First-principles data

delafossite CuLaO$_{2}$ (R$\bar{3}$m) / GGA-PBEsol / formation energy from the elements -2.31 eV atom⁻¹
NbSeS (R3m), no spin / GGA-PBE / formation energy from the elements -0.97 eV atom⁻¹
αII-VO$_{5}$P / r2SCAN+rVV10 / formation energy from the elements -2.48 eV atom⁻¹; vs measured: VO5P (phase not stated): formation enthalpy = -1658.5 kJ/mol (298 K)
trigonal La$_{2}$PbF$_{2}$ (P$\bar{3}$m1) / r²SCAN / formation energy from the elements -2.62 eV atom⁻¹
rhombohedral GaMg$_{2}$SbO$_{6}$ (R3) / r2SCAN+rVV10 / formation energy from the elements -2.35 eV atom⁻¹
ScInP2S6 (P-3) / HSE06+D3 / formation energy from the elements -0.74 eV atom⁻¹
BaSc4Ru2Sb (Cmcm) / GGA-PBE / formation energy from the elements -0.67 eV atom⁻¹
hexagonal ThCdF$_{6}$ (P$\bar{6}$m2) / r²SCAN / formation energy from the elements -3.61 eV atom⁻¹
cubic WUO$_{6}$ (Fm$\bar{3}$m) / r²SCAN / formation energy from the elements -2.71 eV atom⁻¹
Si2O(BO3)2 (P-3) / r²SCAN / formation energy from the elements -2.77 eV atom⁻¹
orthorhombic TiYNaO$_{4}$ (Pbcm) / r²SCAN / formation energy from the elements -3.26 eV atom⁻¹
hexagonal Co$_{2}$Gd$_{2}$I (P$\bar{6}$m2) / r²SCAN / formation energy from the elements -0.58 eV atom⁻¹
triclinic GeS (P1) / r2SCAN+D4 / formation energy from the elements -0.27 eV atom⁻¹; vs measured: GeS (orthorhombic, Pnma): formation enthalpy = -69 kJ/mol
rhombohedral CdCl$_{2}$ (R$\bar{3}$m) / r2SCAN+rVV10 / formation energy from the elements -1.43 eV atom⁻¹; vs measured: formation enthalpy = -389 kJ/mol (C19, 298 K)
rhombohedral VLiF$_{6}$ (R$\bar{3}$) / r2SCAN+rVV10 / formation energy from the elements -3.07 eV atom⁻¹
cubic Hg$_{3}$S$_{2}$F$_{2}$ (I2$_{1}$3) / r²SCAN / formation energy from the elements -0.90 eV atom⁻¹
monoclinic Ru$_{2}$MoHfP$_{2}$ (P2$_{1}$/m) / GGA-PBEsol / formation energy from the elements -0.89 eV atom⁻¹
orthorhombic GaZnRh (Fdd2) / GGA-PBE / formation energy from the elements -0.47 eV atom⁻¹
B2 BePd / GGA-PBE / formation energy from the elements -0.58 eV atom⁻¹
Na3YCl6 (Fddd) / r2SCAN+rVV10 / formation energy from the elements -2.35 eV atom⁻¹
Sn7MoF32 (P4/mmm) / optB86b-vdW / formation energy from the elements -2.46 eV atom⁻¹
tetragonal Ti$_{3}$La$_{2}$K$_{2}$O$_{10}$ (I4/mmm) / r²SCAN / formation energy from the elements -3.32 eV atom⁻¹
tetragonal UBaO$_{4}$ (I4$_{1}$/a) / r2SCAN+rVV10 / formation energy from the elements -3.24 eV atom⁻¹; vs measured: UBaO4 (Pbcm): formation enthalpy = -1994 kJ/mol (compiled experimental value)
B-Ta$_{2}$O$_{5}$ / r²SCAN / formation energy from the elements -3.09 eV atom⁻¹; vs measured: Ta2O5 (β): formation enthalpy = -489 kcal/mol (powder, 298.15 K, combustion bomb calorimetry)
orthorhombic Ca$_{3}$Si$_{4}$ (Imma) / r²SCAN / formation energy from the elements -0.52 eV atom⁻¹; vs measured: Ca3Si4 (P63/m): formation enthalpy = -284.2 kJ/mol, or -0.4208 eV/atom (powder, 298 K, Knudsen effusion mass spectrometry and microbalance)
orthorhombic IrFe$_{4}$Re (Cmmm) / r²SCAN / formation energy from the elements -0.02 eV atom⁻¹
tetragonal SrHF (P4/nmm) / r²SCAN / formation energy from the elements -2.44 eV atom⁻¹
monoclinic ZnLi$_{2}$GeS$_{4}$ (Pc) / r²SCAN / formation energy from the elements -1.04 eV atom⁻¹
hexagonal NaH (P6$_{3}$/mmc) / r²SCAN / formation energy from the elements -0.24 eV atom⁻¹; vs measured: NaH (NaCl type, Fm-3m): formation enthalpy = -56.6 kJ/mol (298 K)
trigonal V$_{2}$CS$_{2}$ (P$\bar{3}$m1) / r2SCAN+rVV10 / formation energy from the elements -0.89 eV atom⁻¹
orthorhombic NiBaAs (Pnma) / r²SCAN / formation energy from the elements -0.88 eV atom⁻¹
tetragonal TaLaNaKO$_{5}$ (P4/nmm) / r²SCAN / formation energy from the elements -3.00 eV atom⁻¹